Computed values

Within GGA-PBE, RbVCl6 in F-43m, no. 216 is found to have an atomic volume of 33.0 A^3/atom.
OsSb2 in Pa-3, no. 205 was studied in GGA-PBE, where its atomic volume equals 22.9 A^3/atom. Experiment gives OsSb2 (Pnnm) a volume of 20.95 Å³/atom (diffraction).
HfNbCo2 in Fm-3m was studied in r²SCAN, where its atomic volume equals 15.2 A^3/atom.
Within r²SCAN+rVV10, TlLuZr2S6 in P6_3/mcm, no. 193 is found to have an atomic volume of 27.6 A^3/atom.
Within r²SCAN+U, LiMnO2 in P2_1/c, no. 14 is found to have an atomic volume of 9.2 A^3/atom. When LiMnO2 (Pmmn) is measured, the volume is 9.23 Å³/atom (diffraction).
Within GGA-PBEsol, beta-Rb2C2O4 is found to have an atomic volume of 15.9 A^3/atom. Experiment gives it a volume of 16.09 Å³/atom (diffraction).
Within r²SCAN+U, olivine LiFeAsO4 in Pnma is found to have an atomic volume of 11.2 A^3/atom.
LiBaPO4 in P6_3, no. 173 was studied in r²SCAN, where its atomic volume equals 14.1 A^3/atom.
Within r²SCAN, Na3Ti4F18 in R-3, no. 148 is found to have an atomic volume of 17.5 A^3/atom.
PdPtBr8 in I-4, no. 82 was studied in r²SCAN+rVV10, where its atomic volume equals 28.1 A^3/atom.
Within HSE06+D3, TlLuS2 in R-3m, no. 166 is found to have an atomic volume of 24.1 A^3/atom.
NaCrTiO4 in Pnma, no. 62 was studied in r²SCAN+U, where its atomic volume equals 10.2 A^3/atom.
Within r²SCAN, NaFeF3 in Cmcm, no. 63 is found to have an atomic volume of 11.6 A^3/atom. As measured, it has a volume of 11.95 Å³/atom (300 K, diffraction).
Within r²SCAN+rVV10, FeVO3 in R-3, no. 148 is found to have an atomic volume of 9.9 A^3/atom.
Within r²SCAN, Pt2Si in P-62m, no. 189 is found to have an atomic volume of 14.6 A^3/atom. In experiments on Pt2Si (I4/mmm), the volume is 15.49 Å³/atom (diffraction).
orthorhombic perovskite NaOsO3 was studied in r²SCAN+rVV10, where its atomic volume equals 10.7 A^3/atom.